DFT results

ZnSiPAs in Cc, (010) surface, 7.7 Å film by DFT-PBEsol → E<sub>vac</sub> − E<sub>VBM</sub> 5.27 eV
orthorhombic GeS in Pnma, sheet, 1 layer by rev-vdW-DF2 → E<sub>vac</sub> − E<sub>VBM</sub> 5.14 eV; vs expt.: GeS (orthorhombic layered, Pnma): ionisation energy = 5.74 eV (XPS)